Simulation summary

Cs2ZrWCl6 (space group P-3m1) | DFT-PBE | volume 29.3 Å³/atom
rock salt GaAs (space group Fm3̄m) | PW91 | volume 19.7 Å³/atom; vs measured: GaAs (F-43m): volume = 22.59 Å³/atom (diffraction)
Mg₅ZnO₆ (space group C2/m), -1.2% biaxial strain in the (001) plane | PET-OMAD-S (machine-learned potential) | volume 9.3 Å³/atom
LaLuAl₂O₆ (space group Imm2) | DFT-PBE | volume 10.7 Å³/atom